Ca1 F2 Na2 O1 (P4/mmm), +1% equibiaxial strain in (001)
functional: SCAN
calculated direct band gap: 2.418 eV

K2Te (Fm-3m)
functional: GW (G0W0@LDA)
calculated direct band gap: 3.590 eV

Ge2 O6 Ti1 Zr1 (P4/mmm), external pressure of 8 GPa
functional: HSE06
calculated direct band gap: 2.751 eV

Bi1 S1 Sb1 Te2, atomically thin sheet, biaxial in-plane strain ε = +4.5%
functional: HSE06@PBE
calculated direct band gap: 1.346 eV

S1 Se1 Ti1, atomically thin sheet
functional: rSCAN
calculated direct band gap: 1.139 eV

lithium calcium germanate (Li2CaGeO4) (I-42m)
functional: PBE
calculated direct band gap: 4.491 eV

Al3 Ga1 O6 (Cm), uniaxially strained by +2% along [100]
functional: HSE06@PBE
calculated direct band gap: 5.555 eV
lab value: Al3 Ga1 O6 (alloy, R-3c): band gap = 7.88 eV (film, XPS energy-loss onset)

GaPO4 (I-4), on the lattice of AlPO4
functional: HSE06
calculated direct band gap: 6.677 eV
lab value: unstrained GaPO4 (P3121): band gap = 7.1 eV

Al1 Co1 O3 (R-3)
functional: LDA
calculated direct band gap: 1.011 eV

rock salt barium selenide (Fm-3m)
functional: LDA (VWN)
calculated direct band gap: 2.081 eV
lab value: smallest direct gap = 3.66 eV (NaCl structure, 2 K, at X)

cuprous sulfide (Cu2S) (Pn-3m)
functional: B3PW91
calculated direct band gap: 2.823 eV
lab value: Cu2S (γ (chalcocite), P21/c): smallest direct gap = 1.83 eV (film, 300 K, transmission and reflection)

Au1 K2 P1 (Cmcm)
functional: PBE
calculated direct band gap: 0.928 eV

lanthanum niobate (LaNbO4) (P-4m2)
functional: PW91
calculated direct band gap: 2.088 eV
lab value: LaNbO4 (monoclinic fergusonite, C2/c): band gap = 4.35 eV (powder, UV-vis diffuse reflectance)

Bi1 In3 O6 (R3)
functional: PBE
calculated direct band gap: 2.366 eV

La1 Na1 O12 Sr2 Ti4 (P-42m), -0.8% equibiaxial strain in (001)
functional: HSE03
calculated direct band gap: 3.074 eV

Al1 Cd1 In1 Se4, atomically thin sheet, lattice parameters set to CdInAlS4 values
functional: HSE06@PBE
calculated direct band gap: 1.278 eV

NaLiO (F-43m)
functional: PBE
calculated direct band gap: 2.963 eV

Sc2GaAlO6 (P-6m2), +0.8% uniaxial strain along [0001]
functional: HSE06
calculated direct band gap: 5.094 eV

tetragonal germania, external pressure of 5 GPa
functional: GW (G0W0@PBE)
calculated direct band gap: 3.617 eV
lab value: GeO2 (rutile, P42/mnm) at ambient pressure: band gap = 4.68 eV (10 K, optical absorption)

alpha-tungsten(VI) oxide (P4/nmm), shear strain of +4.5% between the [001] and [110] directions
functional: GLLB-SC
calculated direct band gap: 2.089 eV
lab value: unstrained WO3 (P21/c): smallest direct gap = 3.5 eV (direct optical gap, photoelectrochemical)

Hf3 S8 Sn1, atomically thin sheet
functional: GLLB-SC
calculated direct band gap: 0.942 eV

HZO (HfZrO4) (P-4m2)
functional: PBE0@PBE
calculated direct band gap: 7.115 eV

cubic cesium calcium chloride, +3% equibiaxial strain in (110)
functional: GW (G0W0@PBE)
calculated direct band gap: 7.859 eV

Li2 Te4 Zn3 (P-43m), +0.8% equibiaxial strain in (111)
functional: PBEsol
calculated direct band gap: 1.281 eV